At the r²SCAN level, half-Heusler TiNiSn (F-43m) shows a formation energy of -0.58 eV/atom.

At the rVV10 level, cubanite (CuFe2S3) (Pnma) shows a formation energy of -0.41 eV/atom.

At the PBEsol level, YNiAl2 (#63) shows a formation energy of -0.66 eV/atom.

In experiments on Li2SiO3 (Cmc21), the formation enthalpy is -1648.1 kJ/mol, or -2.8469 eV/atom (298 K). According to PBE, Li2SiO3 (#36) has a formation energy of -2.53 eV/atom.

As measured, YPt (Pnma) has a formation enthalpy of -208 kJ/mol, or -1.078 eV/atom (powder, direct synthesis calorimetry at 1473 K). According to rVV10, FeB-type YPt (Pnma) has a formation energy of -1.28 eV/atom.

At the r²SCAN, corrected for spin-orbit coupling level, TlBiTe2 (#166) shows a formation energy of -0.27 eV/atom.

At the BEEF-vdW, with its ensemble's spread level, L12 Fe3Pt (Pm-3m) shows a formation energy of -0.09 eV/atom.

At the revPBE+D3 level, perovskite KCuF3 (#140) shows a formation energy of -2.01 eV/atom.